Computed values

When Kr [R3̄m] (pressure: 8 GPa) is calculated with r²SCAN+D3(BJ), the volume is 28.5 Å³ per atom.

When alpha-PbO2-type SnO2 [Pbcn] is calculated with hybrid DFT (HSE06), the calculated lowest direct band-gap energy E_dir is 3.084 eV and the median optical transition energy is 10.86 eV. When SnO2 (Pbcn) is measured, the band gap is 3.74 eV (film, optical transmission).

We ran MEAM (force field) on CoNi3 [I4/mmm] and found that its incompressibility is 195 GPa.

When Mg₃Cu₃As₄ [P4̄3m] is calculated with PET-OMat-S (machine-learned potential), the volume is 20.3 Å³ per atom.

When C₉H₃Br₂NO₂S [C2/c] is calculated with HSE12, the electron band mass is 5.78 mₑ.

We ran DFT (r2SCAN) on Ta₅Cr₄ [I4/mmm] and found that its lattice constant a is 9.371 angstrom, its c is 3.094 angstrom, its calculated density is 13.60 g/cm³, its mean nearest-neighbour (NN) spacing is 2.624 angstrom, its shortest Cr–X distance (X in the first shell) is 2.595 angstrom and its largest Cr–ligand distance in the first coordination shell is 3.212 angstrom.

We ran DFT (r2SCAN) on ordered NbW₀.₈Mo₀.₂ [P4/mmm] and found that its incompressibility is 238 GPa.

When NaPbLaBr₆ [P3] is calculated with DFT-PBEsol, the elastic stiffness constant C33 is 49.37 GPa, the elastic stiffness constant C44 is 21.79 GPa, the VRH Poisson's ratio is 0.311, the longitudinal acoustic velocity (polycrystalline average) is 3.157 km s⁻¹, the shear sound speed (polycrystalline) is 1.653 km s⁻¹ and the θD from elastic constants is 181.2 K.

When Zn2SiSe4 [I-42d] is calculated with DFT (LDA) (remark: doubtful: it includes the strain energy of another functional's geometry), the E_form is -0.41 eV/atom.

When PtGe2 [Pnnm] is calculated with rev-vdW-DF2, the DOS within ~0.2 eV of EF is 0.389 states/eV per atom, the GH is 48.67 GPa, the E_VRH is 126.6 GPa, the VRH Poisson's ratio is 0.301, the longitudinal acoustic velocity (polycrystalline average) is 4.094 km s⁻¹ and the shear sound speed (polycrystalline) is 2.185 km s⁻¹.

When CdCu7O8 [P3m1] (-1.5% biaxial strain in the (0001) plane) is calculated with DFT (LDA), the DOS within ~0.4 eV of EF is 0.978 states/eV per atom.

When ZrGeO₄ [I4₁/amd] is calculated with hybrid DFT (HSE06), the calculated lowest direct band-gap energy E_dir is 6.247 eV.

We ran DFT-PBEsol on B27-TiB (+4.5% [100] uniaxial strain) and found that its DOS within ~0.2 eV of EF is 0.503 states/eV per atom, its strain-induced change in total energy is 24.37 meV/atom and its longitudinal stress in uniaxial tension (+) or compression (−) is 16.45 GPa.

When AgAu [Pmma] is calculated with DFT (r2SCAN), the DOS within ~0.2 eV of EF is 0.271 states/eV per atom and the Fermi-surface average of vF is 11.77 10⁵ m/s.

When CsLaSTe [R3m] (-1.2% isotropic strain within the (0001) plane) is calculated with DFT (r2SCAN), the volume is 37.3 Å³ per atom.

When AgInS₂O₈ [C2/m] is calculated with DFT-PBEsol, the strong optical absorption onset E_onset at 10 μm⁻¹ is 5.218 eV, the reflectance at 589 nm is 8.403 %, the refractive index at 589 nm is 1.816, the extinction coefficient k at 589 nm is 0.000, the refractive index at 193 nm is 2.033 and the extinction coefficient k at 193 nm is 0.401.